- orthorhombic Li2NiAs2 (Cmcm, no. 63): PET-OMat-S (machine-learned potential) G_H 26.97 GPa, VRH Young's modulus 68.38 GPa, Voigt-Reuss-Hill Poisson ratio ν_VRH 0.268, longitudinal wave velocity of the polycrystalline aggregate 4.380 km s⁻¹, transverse elastic wave velocity in the polycrystal 2.466 km s⁻¹, Debye temperature from elastic constants 319.9 K
- hexagonal SrAuAs (P63/mmc, no. 194), +1.5% biaxial strain in the (10-10) plane: DFT-PBE (remark: without LO-TO splitting) highest optical phonon frequency at Γ 148 cm-1
- NaLiNb2O6 (R32): HSE06@PBE calculated band gap 4.27 eV
- tetragonal Cu2SSe (P4mm, no. 99): DFT (LDA) (remark: without LO-TO splitting) highest optical phonon frequency at Γ 322 cm-1
- NiIBr, free-standing 2D crystal, +1% biaxial strain in its plane: HSEsol (remark: doubtful) EA 3.79 eV
- gamma-zirconium monohydride, at 3 GPa: DFT (LDA) (remark: without LO-TO splitting) highest optical phonon frequency at Γ 1415 cm-1
- monoclinic Sc2ZnSiO6 (P21/c, no. 14), +1.5% shear strain between [100] and [010]: DFT-PBEsol E_strain 0.560 meV per atom, τ 1.259 GPa
- wurtzite magnesium telluride (P63mc, no. 186): DFT-PBEsol mean atomic volume 33.4 A^3/atom; vs measured: volume 32.42 Å³/atom (diffraction)
- orthorhombic ZrNbMn (Imma, no. 74): SCAN net spin moment 0.30 μ_B/atom
- Y2SiGeO7 (Cm), -3% uniaxial strain along [010]: DFT (r2SCAN) unit-cell edge length a 6.982 Å, unit cell dimension b 8.798 Å, unit cell dimension c 4.896 Å, density 4.394 g/cc, average nearest-neighbour interatomic distance 1.777 Å, shortest bond length from Y to its first coordination sphere 2.209 Å
- ZnSnO2 (P4mm), at 2 GPa: B3LYP calculated band gap 2.49 eV
- InI (indium(I) iodide), free-standing 2D crystal: GLLB-SC calculated E_g^dir 3.557 eV